| crystal | space group | system | lab value | functional | atomic volume [A^3/atom] |
|---|---|---|---|---|---|
| HfPtSi2 | Pmma, no. 51 | - | - | PBE | 16.4 |
| AuCu3Sn4 | C2/m | - | - | r2SCAN | 19.7 |
| CoSb6Te2 | P-62m, no. 189 | P = 1 GPa | - | MACE-MPA-0 (machine-learned potential) | 26.6 |
| GdMn2Sb2 | P-3m1, no. 164 | - | - | PBE | 24.9 |
| Au3Pd2Cu2Al2 | P3m1, no. 156 | uniaxially strained by +1.5% along [0001] | - | PBEsol | 14.9 |
| ScAgSn2O6 | I-42m, no. 121 | - | - | PET-OMat-S (machine-learned potential) | 12.5 |
| Ti2WAl5 | Pmm2, no. 25 | - | - | PBEsol | 15.4 |
| Cs2PbSnCl6 | P4/mmm | - | - | PET-MAD-S 1.6 (machine-learned potential) | 35.5 |
| Si2CGe | P3m1, no. 156 | biaxially strained by -1.5% in the (0001) plane | - | PBE | 15.1 |
| ordered TaAs0.5P0.5 | P-6m2, no. 187 | - | - | SevenNet-0 (machine-learned potential) | 16.7 |
| Sr4ZrTi3O12 | Pmmm, no. 47 | P = 2 GPa | - | PBEsol | 12.3 |
| Li2O3 | Pn-3m, no. 224 | - | - | PET-OMat-S (machine-learned potential) | 8.9 |
| CdCl2 | R-3m | +1.5% biaxial strain in the (0001) plane | unstrained CdCl2 (R-3m): volume = 24.94 Å³/atom (diffraction) | PBE+D4 | 25.4 |
| GaAl3Se6 | R-3 | - | - | SevenNet-l3i5 (machine-learned potential) | 22.2 |
| Mn3PO7 | R3m, no. 160 | - | - | LDA | 11.1 |
| In2Al5AsSb4P2 | Cm, no. 8 | uniaxially strained by -0.5% along [100] | - | MACE-MPA-0 (machine-learned potential) | 27.3 |
| Si5C | P3m1 | - | - | SCAN | 16.7 |
| Ga7BAs8 | Pm, no. 6 | - | - | PBEsol | 21.3 |
| BaPbW2O8 | I-4, no. 82 | - | - | PBEsol | 15.7 |
| Hf2ZrSnTe8 | P2/m, no. 10 | - | - | PBE+D3(BJ) | 29.8 |
| MgNi3O4 | R-3m, no. 166 | biaxially strained by +2.4% in the (11-20) plane | - | PET-OMat-S (machine-learned potential) | 9.8 |
| Cu3Au-type ScIr3 | - | - | - | PBEsol | 14.8 |
| ordered AlAs0.5P0.5 | P3m1, no. 156 | P3m1 ordering, 17% unlike pairs | - | PET-OMat-S (machine-learned potential) | 22.2 |
| VTaCSi | R3m | +2.4% biaxial strain in the (0001) plane | - | MACE-MPA-0 (machine-learned potential) | 13.3 |